crystal	space group	system	functional	remark	result	measured
Ta3SeI7	#186	P = 2 GPa	PBE+D3(BJ)	without LO-TO splitting	top optical phonon 279 cm⁻¹	-
cadmium silicon diphosphide (CdSiP2)	#156	-	r2SCAN+rVV10	-	energy of formation -0.03 eV per atom	CdSiP2 (I-42d): formation enthalpy -108.8 kJ/mol
Ca5OSe4	#139	-	SevenNet-l3i5 (machine-learned potential)	-	volume 24.4 Å³ per atom	-
MoWCr2N4	#156	4% unlike-species pairs, P3m1 ordering	r2SCAN+rVV10	-	density of states within about 0.4 eV of the Fermi level 0.576 states/eV per atom	-
Al5In2PAs6	#8	[100], [010] shear strain component = +1.8%	DFT-r2SCAN	-	mean distance to the nearest neighbour 2.458 Å; shortest distance from In to its first shell of neighbours 2.597 Å; longest distance from In to its first shell of neighbours 2.633 Å	-
FeIn2F4	#139	-	DFT-r2SCAN	-	net moment 0.57 μB per atom	-
Al3GaO6	R3	-	PBE0@PBE	-	calculated band gap 7.39 eV	Al3GaO6 (alloy, R-3c): band gap 7.88 eV (film, XPS energy-loss onset)
marcasite-type FeP2	Pnnm	+3% biaxial strain in the (001) plane	DFT-HSE06	-	calculated smallest direct gap 1.852 eV	-
TiSnO3	#38	-	revPBE	-	calculated band gap 1.22 eV	TiSnO3 (R-3): band gap 1.82 eV (powder, diffuse reflectance)
AgIn2F3	#164	in the Li2AgF3 lattice	DFT-PBEsol	-	mean distance to the nearest neighbour 2.135 Å; mean distance from the In site to its 6 nearest neighbours 2.190 Å	-
ordered PbS0.75Se0.25	#123	-	DFT-PBEsol	-	volume 26.3 Å³ per atom	-
ordered SnSe0.5Te0.5	#38	(001) biaxial strain, ε = -3%	PBE+rVV10L	-	volume 27.6 Å³ per atom	-